- monoclinic Ca2Si3O8 (C2/m, No. 12), +1% equibiaxial strain in (001), other strain components zero: HSE calculated smallest direct gap 6.496 eV, median energy of the optical transitions 14.68 eV, energy relative to the unstrained cell 2.015 meV/atom, mean in-plane stress, positive in tension 3.445 GPa
- cubic RbPbRhF6 (F-43m, No. 216), P = 4 GPa: DFT-LDA calculated smallest direct gap 1.875 eV
- rhombohedral LaMgPO (R-3m, No. 166): GGA-PBEsol calculated smallest direct gap 2.097 eV
- orthorhombic C10H6N4O4 (Fmmm, No. 69), P = 1.5 GPa: HSE06+D3(BJ) calculated smallest direct gap 2.988 eV
- CsCl-type calcium oxide: DFT-LDA calculated smallest direct gap 2.966 eV [experimental value: CaO (NaCl type, Fm-3m): smallest direct gap = 6.88 eV (single crystal, 2 K, direct gap at X point)]
- monoclinic C7H11NO4 (P2_1, No. 4), P = 2 GPa: DD-r²SCANH calculated smallest direct gap 8.296 eV
- tetragonal C6H8FNS2 (P4_1, No. 76): HSE06+D3 calculated smallest direct gap 4.898 eV
- scheelite-type barium tungstate (I4_1/a, No. 88), biaxially strained by +2% in the (100) plane: M05 calculated smallest direct gap 7.585 eV
- tetragonal Na2H4InO4Cl (P4/nmm, No. 129): GW (G0W0@r²SCAN) calculated smallest direct gap 6.320 eV
- α-vanadium pentoxide (Pmmn, No. 59), under +4.5% shear between [001] and [010]: DD-RSH-CAM calculated smallest direct gap 4.593 eV [experimental value: unstrained V2O5 (Pmmn): smallest direct gap = 2.3 eV (powder, diffuse reflectance)]
- SnGeSi2O8 (Pm): evGW0@PBEsol calculated smallest direct gap 4.962 eV
- monoclinic arsenic monosulfide (C2/c, No. 15), P = 3 GPa: evGW0@r²SCAN calculated smallest direct gap 1.919 eV